DFT results

We ran HSE06 hybrid DFT on a neutral Si-on-Mg antisite in cubic Mg<sub>6</sub>SiO<sub>8</sub> (No. 225) (60-atom simulation cell) and found that its calculated largest eigenvalue gap in the neighborhood of the Fermi level is 3.824 eV and its calculated occupied-unoccupied gap is 3.063 eV.
When montroydite (mercuric oxide) (No. 62) is calculated with HISS, the calculated largest eigenvalue gap in the neighborhood of the Fermi level is 3.069 eV and the calculated occupied-unoccupied gap is 3.069 eV. Experimentally, HgO (Pnma) has a band gap of 1.9 eV (powder).
When SrBiNO5 (P1) is calculated with DFT (PBEsol), the calculated largest eigenvalue gap in the neighborhood of the Fermi level is 2.058 eV and the calculated occupied-unoccupied gap is 2.058 eV.
When As at the S position (site 1 of 2) in orthorhombic scandium(III) sulfide (No. 70) (1 of 24 replaced) is calculated with HSE06 hybrid DFT, the calculated largest eigenvalue gap in the neighborhood of the Fermi level is 1.064 eV and the calculated occupied-unoccupied gap is 0.000 eV. In the lab, undoped Sc2S3 (Fddd) shows a band gap of 2.53 eV (powder, diffuse reflection spectroscopy).